Calculated properties

According to r2SCAN, MgNbN2 [R-3m] has a shear modulus of 156 GPa and a Young's modulus of 380 GPa.

According to optB86b-vdW, Ge2Te3 [R-3m] has a net moment of 0.00 μB per atom.

According to r2SCAN, the Ho-Pt compound HoPt3 [Pm-3m] has a product of λ and the phonons' mean square energy in r2SCAN of 45 meV², a logarithmic mean energy of the phonons that couple in r2SCAN of 11.3 meV and a depairing current density without defects of 0.00 MA/cm².

According to r2SCAN+rVV10, NaSbI4 [P2/c] has a volume of 39.1 Å³ per atom.

According to r2SCAN+rVV10, the (001) facet of RbNi4As3 (rubidium nickel arsenide) [P4/mmm] (without spin polarization) has a surface energy of 0.49 J/m².

According to HSE06, YInTe2 (yttrium indium telluride) [R-3m] (remark: without LO-TO splitting) has a top optical phonon of 179 cm⁻¹.

According to Boltzmann equation in r2SCAN, with Hf's mass set to 48, Hf2ZrN4 [Cmcm] (temperature: 300, mass of: Hf, mass: 48.0) has a share of the lattice thermal conductivity that is tunnelling between modes at 300 K by the Boltzmann equation in r2SCAN, with one element's mass changed of 4.08 %, a share of the heat-carrying phonons' scattering that is by four-phonon collisions at 300 K by the Boltzmann equation in r2SCAN, with one element's mass changed of 8.6 %, a free path beyond which half of the heat is carried at 300 K by the Boltzmann equation in r2SCAN, with one element's mass changed of 20.0 nm, a lattice thermal conductivity along a at 300 K by the Boltzmann equation in r2SCAN, with one element's mass changed of 19.49 W/(m K), a lattice thermal conductivity along b at 300 K by the Boltzmann equation in r2SCAN, with one element's mass changed of 11.64 W/(m K) and a lattice thermal conductivity along c at 300 K by the Boltzmann equation in r2SCAN, with one element's mass changed of 9.26 W/(m K).

According to r2SCAN, harmonic, HoScO3 [Pnma] has a lowest optical phonon at Γ (negative if imaginary) by r2SCAN of 78 cm⁻¹, a highest phonon at Γ without the LO shift by r2SCAN of 671 cm⁻¹, a lowest phonon among the waves that double the cell (negative if imaginary) by r2SCAN of 26 cm⁻¹, a most imaginary phonon (negative, or 0 if there is none) by r2SCAN of 0 cm⁻¹, a top of the phonon spectrum by r2SCAN of 705 cm⁻¹ and a mean phonon frequency by r2SCAN of 335 cm⁻¹.

At the r2SCAN+rVV10 level, the (100) facet of NaGaTe2 (sodium gallium telluride) [I4/mcm] shows a surface energy of 0.29 J/m².

At the HSE06 level, MgBe2P2 [P-3m1] shows a calculated band gap of 1.29 eV.

According to r2SCAN, Cr2Ru [I4/mmm] has an energy of formation of 0.16 eV per atom.

According to r2SCAN, GdCo2In [Pmma] has a net moment of 0.00 μB per atom.

According to r2SCAN+rVV10, AgSn2Te3 (silver tin telluride) [Immm] has a bulk modulus of 54 GPa.

At the r2SCAN+rVV10 level, Sc10In3Te3 (scandium indium telluride) [P-62m] shows an energy of formation of -0.76 eV per atom.

At the r2SCAN level, Hf5Ga2C3 [R-3m] shows a resistivity at 300 K of 21.2 μΩ cm.

At the Boltzmann equation in r2SCAN level, Ga2GeO4F2 [Pnma] shows a share of the lattice thermal conductivity that is tunnelling between modes at 300 K by the Boltzmann equation in r2SCAN of 4.42 %, a ratio of the best direction's lattice thermal conductivity to the worst's at 300 K by the Boltzmann equation in r2SCAN of 1.05, a lattice thermal conductivity in its worst direction at 300 K by the Boltzmann equation in r2SCAN of 12.04 W/(m K), a mean width of the phonons, as a share of their frequency, at 300 K by the Boltzmann equation in r2SCAN of 1.31 % and a mean lattice thermal conductivity in r2SCAN at 300 K of 12.3 W/(m K).

According to r2SCAN+rVV10, the Ba-In-Sn compound BaIn3Sn2 [P-3m1] has a bulk modulus of 38 GPa.

According to r2SCAN+rVV10, Y4ZnTe3 (yttrium zinc telluride) [Pm-3m] has a volume of 28.2 Å³ per atom.

At the r2SCAN level, the (111) facet of pyrochlore Mn2Sc2O7 (remark: may be polar) shows a surface energy of 1.60 J/m².

At the r2SCAN+U level, K2Fe2O(BO3)2 [P321] (remark: without LO-TO splitting) shows a top optical phonon of 1347 cm⁻¹.

According to r2SCAN+rVV10, chalcopyrite copper gallium telluride [I-42d] has a lattice thermal conductivity along a at 300 K by the Boltzmann equation in r2SCAN of 13.21 W/(m K), a lattice thermal conductivity along b at 300 K by the Boltzmann equation in r2SCAN of 13.21 W/(m K), a lattice thermal conductivity along c at 300 K by the Boltzmann equation in r2SCAN of 13.18 W/(m K), a free path beyond which half of the heat is carried at 300 K by the Boltzmann equation in r2SCAN of 197.9 nm, a mean lattice thermal conductivity with one isotope of each element at 300 K by the Boltzmann equation in r2SCAN of 13.47 W/(m K) and a share of the heat-carrying phonons' scattering that is by four-phonon collisions at 300 K by the Boltzmann equation in r2SCAN of 15.6 %. As measured, CuGaTe2 (I-42d) has a thermal conductivity of 0.064 W/(cm K) (chalcopyrite).

According to r2SCAN's bands fitted to HSE06's (without spin-orbit coupling), Bi2In4Se9 [P-3c1] (temperature: 300, bands: hse06, carriers: electrons, doping: 19) has a band gap of the bands used, in HSE06 of 1.29 eV.

According to r2SCAN's bands fitted to HSE06's (with spin-orbit coupling), In2SbP [I-42d] has a band gap of the bands used, in HSE06 with spin-orbit coupling of 0.60 eV.

At the r2SCAN level, the (0001) surface of Sc6Zr2O [P-3m1] shows a work function of 3.72 eV.

According to r2SCAN+U+rVV10, MgCr2O4 [Fd-3m] has a bulk modulus of 191 GPa. Measurements on MgCr2O4 (Fd-3m) find a bulk modulus of 198.2 GPa (powder, synchrotron XRD in diamond-anvil cell to 10 GPa).

At the r2SCAN+DMFT at 600 K with a fixed double counting, paramagnetic, with an assumed rate for phonons level, Heusler Co2MnSi [Fm-3m] (double counting: fixed, bands: r2scan, kelvin: 600) shows a resistivity at 600 K by DMFT of 170 μΩ cm and a Seebeck coefficient at 600 K by DMFT of -25.2 μV/K.

At the r2SCAN level, Tb2MgGe2 [P4/mbm] shows a density of 7.21 g/cm³, an energy above competing phases of -29 meV/atom and a states at Fermi level of 0.26 per eV per atom.

At the a calculation of effective masses (r2SCAN on HSE06's structure, without spin-orbit coupling) level, MgZrN2 (magnesium zirconium nitride) [I41/amd] shows a holes' distance to the next band at their edge of 0.00 eV.

At the phonons at Γ and the response to a field (r2SCAN+rVV10) level, MgHg2Cd2Te5 (magnesium mercury cadmium telluride) [I-4m2] shows a static permittivity, as AMSET was given it of 13.3 and a polar phonon's effective energy of 16 meV.

At the a model fitted to full electron-phonon transport (PBEsol, on bands fitted to HSE06's, with spin-orbit coupling) level, ZnAlSbTe [R3m] (remark: not converged) shows a best power factor with electrons, as a mean over directions, by a model fitted to full matrix elements of 11 μW/(cm K²).

According to r2SCAN, Sc3AsTe2 [R-3m] has a density of 5.42 g/cm³, an energy above competing phases of 6 meV/atom, a cohesive energy of 4.72 eV/atom and a states at Fermi level of 0.72 per eV per atom.

According to r2SCAN+rVV10, the (010) facet of Mn2Pt5Ge (manganese platinum germanide) [Pbam] has a work function of 5.06 eV.